First-principles data

[r2SCAN meta-GGA] BiSc3(BO3)4 (space group R32): formation energy from the elements = -3.0 eV atom⁻¹
[r2SCAN meta-GGA] potassium yttrium oxide KYO2 (space group R-3m): formation energy from the elements = -3.0 eV atom⁻¹
[r2SCAN+U] zinc manganese oxide Zn2Mn3O8 (space group C2/m): formation energy from the elements = -1.8 eV atom⁻¹
[r2SCAN meta-GGA] sodium lithium aluminum phosphide Na2LiAlP2 (space group Cmce): formation energy from the elements = -0.8 eV atom⁻¹
[r2SCAN meta-GGA] magnesium cadmium zinc oxide MgCdZn2O4 (space group I-42m): formation energy from the elements = -1.8 eV atom⁻¹
[r2SCAN+rVV10] PdSb2F12 (space group P-1): formation energy from the elements = -2.2 eV atom⁻¹
[r2SCAN meta-GGA] ScAlF6 (space group Fm-3m): formation energy from the elements = -4.1 eV atom⁻¹
[r2SCAN+U] MgFeTi4O10 (space group Amm2): formation energy from the elements = -3.1 eV atom⁻¹
[r2SCAN+U] Tl2CeBr5 (space group Pnma): formation energy from the elements = -1.7 eV atom⁻¹
[r2SCAN meta-GGA] MgAlBO4 (space group Pnma): formation energy from the elements = -3.0 eV atom⁻¹
[r2SCAN meta-GGA] sodium magnesium ruthenium hydride Na2Mg2RuH8 (space group Pbam): formation energy from the elements = -0.4 eV atom⁻¹
[r2SCAN+U] 6H hexagonal perovskite Ba3Cr2MoO9: formation energy from the elements = -2.7 eV atom⁻¹
[r2SCAN meta-GGA] Bi2(SeO4)(TeO3)2 (space group C2/c): formation energy from the elements = -1.1 eV atom⁻¹
[r2SCAN+U] gadolinium molybdenum oxide Gd4Mo4O11 (space group Pbam): formation energy from the elements = -2.8 eV atom⁻¹
[r2SCAN+U] Rb2Co(H2P2O7)2·2H2O (space group P-1): formation energy from the elements = -1.9 eV atom⁻¹
[r2SCAN meta-GGA] LuPd2Sn (space group Fm-3m): formation energy from the elements = -0.9 eV atom⁻¹
[r2SCAN meta-GGA] NaScAs2O7 (space group C2): formation energy from the elements = -2.1 eV atom⁻¹
[r2SCAN meta-GGA] Sr2Fe3O3S2 (space group Pbam): formation energy from the elements = -1.8 eV atom⁻¹
[r2SCAN meta-GGA] TlSbF6 (thallium(I) hexafluoroantimonate) (space group R-3m): formation energy from the elements = -2.5 eV atom⁻¹
[r2SCAN meta-GGA] 211 MAX phase Ta2AlC: formation energy from the elements = -0.6 eV atom⁻¹
[r2SCAN+rVV10] WOF4 (tungsten(VI) oxytetrafluoride) (space group I4): formation energy from the elements = -2.8 eV atom⁻¹; vs experiment: WOF4 (C2/m): formation enthalpy = -1500 kJ/mol (alkaline hydrolysis calorimetry)
[r2SCAN+U] calcium zinc cobalt fluoride CaZnCoF6 (space group P-31c): formation energy from the elements = -3.1 eV atom⁻¹
[r2SCAN meta-GGA] AgGa5S8 (space group P-42m): formation energy from the elements = -0.8 eV atom⁻¹
[r2SCAN meta-GGA] Nd2O2S (neodymium oxysulphide) (space group P-3m1): formation energy from the elements = -3.4 eV atom⁻¹; vs experiment: formation enthalpy = -1734 kJ/mol (powder, average of compiled experimental values)
[r2SCAN+U] Sr2YFe2AlO7 (space group Ima2): formation energy from the elements = -2.8 eV atom⁻¹
[r2SCAN meta-GGA] Nd3NS3 (space group Pnma): formation energy from the elements = -2.2 eV atom⁻¹
[r2SCAN meta-GGA] magnesium cadmium sulfide MgCdS2 (space group Cm): formation energy from the elements = -1.2 eV atom⁻¹
[r2SCAN meta-GGA] K2P2O5F2 (space group C2/c): formation energy from the elements = -2.6 eV atom⁻¹
[r2SCAN+rVV10] Rb2P2S6 (space group Immm): formation energy from the elements = -0.8 eV atom⁻¹
[r2SCAN meta-GGA] monoclinic potassium yttrium double tungstate: formation energy from the elements = -2.8 eV atom⁻¹
[r2SCAN+U+rVV10] cesium titanium chloride CsTi2Cl7 (space group P2/c): formation energy from the elements = -2.0 eV atom⁻¹
[r2SCAN+rVV10] mercury cadmium sulfide HgCd4S5 (space group R3m): formation energy from the elements = -0.7 eV atom⁻¹